Calculated properties

- BaSiN2 (I-42d): SOGGA11 average volume per atom 14.2 Å³/atom; vs measured: BaSiN2 (Cmce): volume 15.09 Å³/atom (150 K, diffraction)
- tetragonal HfTi2Pt4Bi4 (I-42m, #121): r2SCAN electron band mass 0.31 m0